TiSiO₄ in F4̄3m, at a pressure of 3 GPa
functional: GGA-PBE
mean electronic relative permittivity: 2.566
long-wavelength refractive index (mean over directions): 1.602
birefringence (extraordinary less ordinary index): 0.000

InGa₂AlO₆ (indium gallium aluminum oxide) in R3
functional: GGA-PBE
mean electronic relative permittivity: 4.174
long-wavelength refractive index (mean over directions): 2.043
birefringence (extraordinary less ordinary index): -0.032

wurtzite ZnO in P63mc
functional: PBE+D3
remark: doubtful
mean electronic relative permittivity: 5.312
experimental value: electronic permittivity 3.7

rhombohedral BaTiO₃
functional: GGA-PBEsol
mean electronic relative permittivity: 5.573
long-wavelength refractive index (mean over directions): 2.361
birefringence (extraordinary less ordinary index): -0.146
experimental value: BaTiO3 (P4mm): electronic permittivity 5.4, refractive index 2.4 (average), size of the birefringence 0.097 (single crystal, at 450 nm)

zinc-blende ZnSe in F-43m, +1% biaxial strain in the (001) plane
functional: GGA-PBEsol
remark: doubtful
mean electronic relative permittivity: 7.457
long-wavelength refractive index (mean over directions): 2.731
experimental value: unstrained ZnSe (F-43m): refractive index 2.61 (at 600 nm, CVD material); unstrained ZnSe (zinc blende, F-43m): electronic permittivity 5.75

BeCdSeTe in P3m1
functional: GGA-PBEsol
remark: doubtful
mean electronic relative permittivity: 7.419
long-wavelength refractive index (mean over directions): 2.724

InGaS2 in R3m
functional: PBE+D3(BJ)
remark: doubtful
mean electronic relative permittivity: 6.996
long-wavelength refractive index (mean over directions): 2.645

Na₂PdC₂ (sodium palladium carbide) in P3̄m1
functional: LDA
remark: doubtful
mean electronic relative permittivity: 8.167
long-wavelength refractive index (mean over directions): 2.858

NaLiSiH₆ in F4̄3m
functional: GGA-PBE
mean electronic relative permittivity: 3.359
long-wavelength refractive index (mean over directions): 1.833
birefringence (extraordinary less ordinary index): 0.000

Sn₃PtS₇Se in R3m, +0.5% axial strain in the [0001] direction
functional: r²SCAN
remark: doubtful
mean electronic relative permittivity: 7.311
long-wavelength refractive index (mean over directions): 2.704

K2HF in P4/mmm, +3% biaxial strain in the (110) plane
functional: GGA-PBE
mean electronic relative permittivity: 2.318
long-wavelength refractive index (mean over directions): 1.523

HfSiO₄ in I4₁/amd
functional: PBE+D3(BJ)-ATM
mean electronic relative permittivity: 3.952
long-wavelength refractive index (mean over directions): 1.988
birefringence (extraordinary less ordinary index): 0.060
experimental value: HfSiO4 (phase not stated): electronic permittivity 3.8

CaBrCl in P2/m, +2.4% biaxial strain in the (001) plane
functional: GGA-PBE
mean electronic relative permittivity: 3.031
long-wavelength refractive index (mean over directions): 1.741

CO₂ in P3₁21
functional: GGA-PBE
mean electronic relative permittivity: 3.427
long-wavelength refractive index (mean over directions): 1.851
birefringence (extraordinary less ordinary index): 0.046
experimental value: CO2 (cubic): refractive index 1.4 (at 589 nm, solid CO2)

Zn₃Ga₂O₆ (zinc gallium oxide) in R3m
functional: GGA-PBE
remark: doubtful
mean electronic relative permittivity: 4.823
long-wavelength refractive index (mean over directions): 2.196

willemite-II Si₃N₄
functional: BLYP
mean electronic relative permittivity: 4.527
experimental value: Si3N4 (amorphous): electronic permittivity 3.8

Sc₃AlGaN₅ (scandium aluminum gallium nitride) in Imm2, (010) in-plane biaxial strain of +1.5%
functional: GGA-PBE
remark: doubtful
mean electronic relative permittivity: 9.121
long-wavelength refractive index (mean over directions): 3.020

BaMoS4 in I41/a
functional: GGA-PBEsol
remark: doubtful
mean electronic relative permittivity: 7.064
long-wavelength refractive index (mean over directions): 2.658

Al3BN4 in P-43m, +3.6% biaxial strain in the (001) plane
functional: GGA-PBE
mean electronic relative permittivity: 4.938
long-wavelength refractive index (mean over directions): 2.222
birefringence (extraordinary less ordinary index): 0.003

Ba₂ScTaO₆ (barium scandium tantalum oxide) in P4/mmm, -3.6% equibiaxial strain in (001), other strain components zero
functional: GGA-PBE
remark: doubtful
mean electronic relative permittivity: 5.093
long-wavelength refractive index (mean over directions): 2.257

Cu4OS in P-43m
functional: GGA-PBEsol
remark: doubtful
mean electronic relative permittivity: 9.948
long-wavelength refractive index (mean over directions): 3.154

cubic GaN, at a pressure of 4 GPa
functional: GGA-PBEsol
mean electronic relative permittivity: 5.818
experimental value: GaN (zinc blende, F-43m) at ambient pressure: electronic permittivity 5.35 (single crystal, 300 K)

Ba₃BPO₃ in P6₃/mmc
functional: LDA
mean electronic relative permittivity: 5.309
long-wavelength refractive index (mean over directions): 2.304

Zn₄TeSe₃ in P4̄3m, at a pressure of 4 GPa
functional: GGA-PBE
remark: doubtful
mean electronic relative permittivity: 7.783
long-wavelength refractive index (mean over directions): 2.790

InGaAl₂Sb₄ (indium gallium aluminum antimonide) in P4̄m2
functional: r²SCAN
remark: doubtful
mean electronic relative permittivity: 12.43
long-wavelength refractive index (mean over directions): 3.525

tetragonal ZrO₂
functional: GGA-PBEsol
mean electronic relative permittivity: 5.594
long-wavelength refractive index (mean over directions): 2.365
birefringence (extraordinary less ordinary index): -0.128
experimental value: electronic permittivity 4.9 (tetragonal, orientation average); ZrO2 (baddeleyite, P21/c): size of the birefringence 0.07 (greatest minus least index); ZrO2 (tetragonal, P42/nmc): refractive index 2.05 (film, visible region, approximate)

K₄Ag₂AsBi in Amm2
functional: GGA-PBEsol
remark: doubtful
mean electronic relative permittivity: 7.853
long-wavelength refractive index (mean over directions): 2.802

Al2PAs in Ima2
functional: r²SCAN
mean electronic relative permittivity: 7.758

Y2ScInN4 in P2/m, -0.5% biaxial strain in the (010) plane
functional: GGA-PBEsol
remark: doubtful
mean electronic relative permittivity: 10.28
long-wavelength refractive index (mean over directions): 3.206

Cu₂InAlO₄ (copper indium aluminum oxide) in P3̄m1
functional: GGA-PBEsol
remark: doubtful
mean electronic relative permittivity: 5.553
long-wavelength refractive index (mean over directions): 2.357

Mg2SnSe3 in Immm
functional: GGA-PBEsol
remark: doubtful
mean electronic relative permittivity: 13.54
long-wavelength refractive index (mean over directions): 3.680

wurtzite AlAs in P63mc, +3.6% biaxial strain in the (10-10) plane
functional: GGA-PBE
remark: doubtful
mean electronic relative permittivity: 10.01
experimental value: unstrained AlAs (F-43m): electronic permittivity 8.16